Calculated properties

Task: estimate the HSE06 result for a 2D form of As2Te3 (arsenic telluride) (C2/m) (layer count 3) (remark: doubtful: the step to a band edge, which was taken from another method's bands, may not hold here).
Answer: computed VBM–CBM gap 0.89 eV
Measurements on bulk As2Te3 (alpha, monoclinic, C2/m) find a band gap of 0.46 eV.

Q: What does PBEsol give for the (10-10) surface of wurtzite aluminum arsenide (3.5 Å thick film)?
A: The conduction band minimum below the vacuum level is 3.23 eV.
When AlAs (F-43m) is measured, the electron affinity is 3.5 eV (approximate value).

Q: What does PBEsol give for the neutral gallium self-interstitial in ordered In0.5Ga0.25Al0.25P (Pmm2) (32-atom supercell)?
A: The computed maximum bandgap in the neighbourhood of the Fermi energy is 0.763 eV and the computed E_LUMO − E_HOMO is 0.000 eV.
When undoped In0.5Ga0.25Al0.25P (alloy, F-43m) is measured, the band gap is 2.25 eV (disordered alloy, at direct-indirect crossover composition).

Q: What does PBEsol give for the (010) surface of Na2LiRh3O6 (C2/m) (14.1 Å thick film)?
A: The computed VBM–CBM gap is 0.00 eV.

Task: estimate the PBEsol result for the (111) surface of Rh2P (Fm-3m) (12.7 Å film).
Answer: surface energy γ 1.85 J/m²

Task: estimate the SevenNet-l3i5 (machine-learned potential) result for Hf2Sn2S5O3 (Cm).
Answer: average volume per atom 19.1 Å³ per atom

Q: What does PBE give for orthorhombic zinc germanium nitride (Pna21) (remark: doubtful: it includes the strain energy of another functional's geometry)?
A: The ΔEf is -0.29 eV atom⁻¹.

Task: estimate the PBE result for the (10-10) surface of wurtzite magnesium oxide (5.7 Å thick film) (remark: doubtful: it includes the strain energy of another functional's geometry).
Answer: surface energy γ 1.40 J/m²
In the lab, MgO (Fm-3m) shows a mean surface energy of 1.2 J/m² (approximate experimental value).

Task: estimate the PBE result for the (100) surface of Al3N2As (Imm2) (8.2 Å thick film).
Answer: ionisation energy 5.21 eV

Q: What does r²SCAN give for Hf2TiSnO8 (P2)?
A: The ω_max(Γ) of the simulation cell is 818.7 1/cm.

Q: What does PBE give for the (11-20) surface of GaP (R-3m) (7.8 Å film)?
A: The conduction band minimum below the vacuum level is 4.12 eV.
Experimentally, GaP (F-43m) has an electron affinity of 4 eV (300 K).

Q: What does MACE-MPA-0 (machine-learned potential) give for a substitutional bismuth impurity at the selenium site in Li4BaSe2I2 (P4/mmm) (1/8 substitution)?
A: The energy of substitution is 3.11 eV.